DFT results

We ran r2SCAN on NpAcLa2O8 (C2/c) and found that its calculated E_gap is 1.0 eV. When Th3Sb4 (I-43d) is calculated with r2SCAN, the calculated E_gap is 0.3 eV. When ZrSe2S (P21/m) is calculated with HSE06+D3, the calculated E_gap is 1.1 eV. When In2Zn3S6 (P2/m) is calculated with HSE06, the calculated E_gap is 2.8 eV. As measured, In2Zn3S6 (phase not stated) has a band gap of 2.81 eV. We ran r2SCAN on CsCl-type CdTb (remark: 4f levels left out) and found that its calculated E_gap is 0.0 eV. We ran r2SCAN on Ru4TcNb4Y (R-3m) and found that its calculated E_gap is 0.0 eV. We ran r2SCAN on UBaO2Br5F (P1) and found that its calculated E_gap is 1.6 eV. When AlK2HTe2 (Ibam) is calculated with r²SCAN+rVV10, the calculated E_gap is 2.0 eV. When ordered Mg0.5Zn0.5TiO3 (R3) is calculated with HSE06, the calculated E_gap is 4.8 eV. We ran G0W0 with spin-orbit coupling on ordered Cs0.5Rb0.5Au (R-3m) and found that its calculated E_gap is 3.8 eV. When ordered Ba0.5Sr0.5Ge3 (P-6m2) is calculated with r2SCAN, the calculated E_gap is 0.0 eV. We ran r2SCAN on Cu2KS2 (P-3m1) and found that its calculated E_gap is 0.0 eV. When Tl2RbBSe3 (P2_13) is calculated with HSE06, the calculated E_gap is 2.4 eV. When GaPO4 (I-4) is calculated with r²SCAN+rVV10, the calculated E_gap is 5.5 eV. As measured, GaPO4 (P3121) has a band gap of 7.1 eV. When GeBrCl (Pnma) is calculated with HSE06, the calculated E_gap is 3.5 eV. When CdLi4As2 (R3m) is calculated with HSE06, the calculated E_gap is 1.2 eV. When SrNpN3 (Ibam) is calculated with HSE06, the calculated E_gap is 1.3 eV. When AgLuTe2 (R-3m) is calculated with HSE06, the calculated E_gap is 1.5 eV. When FeTaP (F-43m) is calculated with HSE06, the calculated E_gap is 1.6 eV. When LiI3 (C2) is calculated with r²SCAN+D4, the calculated E_gap is 1.1 eV. We ran HSE06 on AgKSe (P4/nmm) and found that its calculated E_gap is 1.4 eV. When SbS2 (C2/m) is calculated with r²SCAN+rVV10, the calculated E_gap is 0.9 eV. When IrKS2 (R-3m) is calculated with HSE06, the calculated E_gap is 2.3 eV. We ran r2SCAN on KCd6P7O24 (P2_1/m) and found that its calculated E_gap is 4.0 eV. We ran r2SCAN on AlNaO2 (I-42d) and found that its calculated E_gap is 4.8 eV. We ran r2SCAN on Ti4Nd4O9Se5 (Amm2) (remark: 4f levels left out) and found that its calculated E_gap is 0.7 eV. We ran HSE06 on Al2MgTe4 (R-3m) and found that its calculated E_gap is 1.4 eV. When SnCrRbSe4 (Pm) is calculated with HSE06, the calculated E_gap is 1.1 eV. When Nb2Hg2O6Se (Fd-3m) is calculated with HSE06, the calculated E_gap is 3.1 eV. When Li4Cu2S3 (Fmmm) is calculated with HSE06, the calculated E_gap is 2.6 eV. When Sc3In3SnSe7 (R3) is calculated with r²SCAN+rVV10, the calculated E_gap is 1.2 eV. We ran HSE06 on Ge2TeI2 (R-3m) and found that its calculated E_gap is 1.7 eV.